Cr3NiSi4 in R3 by rMS-RPBEl → N(E) within ~0.2 eV of E_F 0.681 states/eV per atom
hexagonal Ge2Bi2Te5 in P-3m1, biaxially strained by -2.4% in the (0001) plane, cell otherwise fixed by DFT (r2SCAN) → electron effective mass m* 0.14 m_0
PdNiSn2 in P4mm, +4.5% biaxial strain in the (001) plane, other dimensions held by v2-sregTM → theoretical E_gap 0.0 eV
monoclinic IrCo2PdGa4 in C2/m, ordered C2/m structure by SevenNet-0 (machine-learned potential) → ΔE_f -0.4 eV per atom
monoclinic Ag2HgPbS2Te2 in C2 by DFT (PBEsol) → N(E) within ~0.2 eV of E_F 0.252 states/eV per atom
Mo2ZrVSe8 in Pmm2 by HSE12s → maximum spin magnetic moment on a single atom 1.715 Bohr magnetons
MgLi2SnS4 in P-42m by evGW@r2SCAN → theoretical E_gap 4.3 eV
monoclinic ZrPt2Se6 in C2/m by PET-MAD-S 1.6+D3(BJ) (machine-learned potential) → ΔE_f -0.8 eV per atom
orthorhombic TaMoAsBi in Imm2 by DFT (r2SCAN) → ΔE_f 0.2 eV per atom
monoclinic KBrCl6 in C2/m, +4.5% shear deformation between [100] and [010] by revPBE0 (remark: doubtful: the step to a band edge, which was taken from another method's bands, may not hold here) → theoretical direct band gap 4.102 eV
Ba3ScMn2O9 in P-3m1 by DFT (PBEsol) (remark: not the ground state) → net spin moment 0.3 μB/atom
rhombohedral CrTi5ZrN7 in R3m by DFT (r2SCAN) → N(E) within ~0.4 eV of E_F 0.363 states/eV per atom, spin polarization near E_F -5.00 %, maximum spin magnetic moment on a single atom 2.403 Bohr magnetons
tetragonal Al5PtCo2 in I4/mmm by hybrid DFT (HSE06) → V/N 13 Å³ per atom
monoclinic gallium dibromide in C2/m by rev-vdW-DF2 → electron effective mass m* 0.37 m_0
orthorhombic SnZrO3 in Amm2, -0.5% biaxial strain parallel to (010) by hybrid DFT (HSE06) → electron effective mass m* 0.36 m_0
orthorhombic SrNiO2 in Cmcm by MACE-MPA-0 (machine-learned potential) → V/N 14 Å³ per atom; vs experimental value: volume 14.34 Å³/atom (diffraction)
monoclinic NaSeO2F in P21/m by hybrid DFT (HSE06) → theoretical E_gap 5.3 eV
rhombohedral Mg7CuO8 in R-3m, external pressure of 5 GPa by DFT (PBEsol) → N(E) within ~0.4 eV of E_F 0.166 states/eV per atom, spin polarization near E_F -93.20 %, maximum spin magnetic moment on a single atom 0.612 Bohr magnetons
NbRu3 in I4/mmm, -2.4% uniaxial strain along [001] by DFT (r2SCAN) → V/N 14 Å³ per atom
tetragonal LiCuIn2Se4 in I-42m by MACE-MPA-0 (machine-learned potential) → elastic stiffness coefficient c44 23.83 GPa, Hill-averaged Poisson ratio 0.316, longitudinal wave velocity of the polycrystalline aggregate 3.507 km s⁻¹, speed of sound (shear waves, polycrystal) 1.818 km s⁻¹, Θ_D (elastic) 204.4 K
W3Co2Al3 in P-62m by r2SCAN+rVV10 → ΔE_f 0.1 eV per atom
orthorhombic Cu2FeGeSe4 in Pmn21 by mBEEF (remark: not the ground state) → maximum spin magnetic moment on a single atom 3.303 Bohr magnetons
Rb2LiNF6 in Fm-3m by DD-r2SCANH → theoretical E_gap 6.0 eV
orthorhombic SrLaAgSTe2 in Cmcm by DFT (r2SCAN) → theoretical E_gap 1.3 eV